{"formula": "TlHg3", "sg": "Pm-3m, #221", "xc": "vdW-DF-C09", "calculated band gap [eV]": 0.00}
{"formula": "defect chalcopyrite zinc indium selenide", "xc": "PBE+D4", "calculated band gap [eV]": 0.94, "experimental value": "band gap = 1.82 eV (defect chalcopyrite, photoelectric)"}
{"formula": "CaCeZr2O7", "sg": "Imma, #74", "xc": "MACE-MPA-0 (machine-learned potential)", "bulk modulus [GPa]": 142}
{"formula": "Ga2S3 (gallium sesquisulfide)", "sg": "R-3c, #167", "xc": "PET-MAD-S 1.6 (machine-learned potential)", "remark": "without LO-TO splitting", "highest zone-center phonon [cm-1]": 378, "experimental value": "Ga2S3 (Cc): highest zone-centre phonon = 411 cm⁻¹ (powder, infrared spectroscopy)"}
{"formula": "PtNi3Sn4", "sg": "R3m, #160", "xc": "PET-OMat-S (machine-learned potential)", "lowest optical phonon at the zone centre (negative if imaginary) [cm⁻¹]": -78.99}
{"formula": "Sc2GeSiO7", "sg": "Cm, #8", "case": "strained +4.5% in shear between [010] and [001]", "xc": "GGA-PBE", "electron effective mass [m_e]": 2.42}
{"formula": "TiSi2C3", "sg": "P3m1, #156", "xc": "rVV10", "remark": "doubtful: it includes the strain energy of another functional's geometry", "formation energy [eV/atom]": -0.15}
{"formula": "SbB7N8", "sg": "Cm, #8", "xc": "PBE+D3(BJ)", "density [g/cm³]": 2.824, "mean distance to the nearest neighbour [Å]": 1.488, "lattice constant a [Å]": 16.64, "lattice constant b [Å]": 2.559, "lattice constant c [Å]": 8.740, "β of the conventional cell [°]": 102.0}
{"formula": "Pb2SeS", "sg": "P4/mmm", "case": "+0.8% uniaxial strain along [001]", "xc": "CHGNet 0.3.0 (machine-learned potential)", "volume [Å³/atom]": 28.6}
{"formula": "SnSiO4", "sg": "Pmmm", "case": "at 5 GPa", "xc": "GGA-PBE", "hole mass (harmonic mean over directions) [m_e]": 1.660}
{"formula": "AuAlAsBr", "sg": "R3m", "xc": "PBEsol+D3(BJ)", "hole mass (harmonic mean over directions) [m_e]": 0.281}
{"formula": "Ag5CuSn2", "sg": "Pmm2", "case": "-3% biaxial strain in the (100) plane", "xc": "GGA-PBEsol", "longest distance from Sn to its first shell of neighbours [Å]": 2.956, "strain normal to the (100) plane [%]": 3.661}
{"formula": "D022 vanadium trialuminide", "sg": "I4/mmm, #139", "xc": "r²SCAN+rVV10", "remark": "doubtful", "density of states within about 0.2 eV of the Fermi level [states/eV per atom]": 0.163}
{"formula": "Ca3In", "sg": "Fm-3m, #225", "case": "(001) plane strained biaxially by -1%", "xc": "SCAN", "calculated band gap [eV]": 0.00}
{"formula": "Hf3Si3N8", "sg": "R3, #146", "xc": "GGA-PBEsol", "hole mass (harmonic mean over directions) [m_e]": 1.549}
{"formula": "Cs2CdPbBr6", "sg": "Fm-3m, #225", "case": "(001) plane strained biaxially by +2%", "xc": "PBE+D3(BJ)", "electron effective mass [m_e]": 0.27}
{"formula": "rhombohedral LN", "sg": "R3c, #161", "case": "(0001) plane strained biaxially by +0.75%", "xc": "HSE", "calculated smallest direct gap [eV]": 4.915, "experimental value": "unstrained LiNbO3 (R3c): smallest direct gap = 4.0 eV (single crystal, 298 K, direct transition)"}
{"formula": "HfNbTi2Si4", "sg": "Pmmm, #47", "case": "under 2.5 GPa pressure", "xc": "r²SCAN", "longest distance from Si to its first shell of neighbours [Å]": 2.974, "change in volume [%]": -1.919}
{"formula": "ZnSnO2", "sg": "I4mm, #107", "xc": "LDA", "formation energy [eV/atom]": -1.45}
{"formula": "Pb2AsVO6", "sg": "P4/mmm, #123", "xc": "r²SCAN", "calculated band gap [eV]": 0.00}
{"formula": "MnCoPtCu", "sg": "Pmmm, #47", "xc": "GGA-PBEsol", "volume [Å³/atom]": 12.3}
{"formula": "zincblende mercuric selenide", "sg": "F-43m, #216", "case": "under biaxial strain of +1.5% in the (001) plane, other dimensions fixed", "xc": "r²SCAN", "calculated band gap [eV]": 0.00, "experimental value": "unstrained HgSe (F-43m): band gap = 0.0 eV (zero-gap material)"}
{"formula": "Sr2CuBiO6", "sg": "Fm-3m, #225", "xc": "GGA-PBEsol", "calculated band gap [eV]": 0.00}
{"formula": "GeTiO4", "sg": "Cmmm, #65", "case": "lattice parameters set to GeSiO4 values", "xc": "r²SCAN", "calculated smallest direct gap [eV]": 2.024}
{"formula": "NbWMoSi6", "sg": "Fmm2, #42", "case": "(001) plane strained biaxially by -2.4%", "xc": "revTPSS", "density of states within about 0.2 eV of the Fermi level [states/eV per atom]": 0.271}
{"formula": "NaCl-type rubidium iodide", "xc": "GGA-PBE", "electron effective mass [m_e]": 0.35, "experimental value": "electron mass = 0.72 m_e (polaron mass, low temperature, cyclotron resonance)"}
{"formula": "CuAu3", "sg": "Pm-3m, #221", "xc": "GGA-PBEsol", "shear modulus (Hill average) [GPa]": 35.94, "Young's modulus (Hill average) [GPa]": 100.8, "elastic constant C11 [GPa]": 200.4, "elastic constant C12 [GPa]": 156.7, "elastic constant C44 [GPa]": 50.15, "Poisson's ratio (Hill average)": 0.402}
{"formula": "YZnPb", "sg": "Imma, #74", "xc": "GGA-PBEsol", "formation energy [eV/atom]": -0.26}
{"formula": "Cu2AlGaSe4", "sg": "P-3m1, #164", "xc": "SevenNet-0 (machine-learned potential)", "remark": "without LO-TO splitting", "highest zone-center phonon [cm-1]": 344}
{"formula": "HfSnO4", "sg": "P21212, #18", "xc": "GGA-PBEsol", "formation energy [eV/atom]": -2.69}
{"formula": "Na2CdSi", "sg": "F-43m", "xc": "LDA", "remark": "doubtful; without LO-TO splitting", "highest zone-center phonon [cm-1]": 234}
{"formula": "LaAlGe (lanthanum aluminum germanide)", "sg": "I41md, #109", "xc": "TPSS", "remark": "doubtful: it includes the strain energy of another functional's geometry", "formation energy [eV/atom]": -0.74}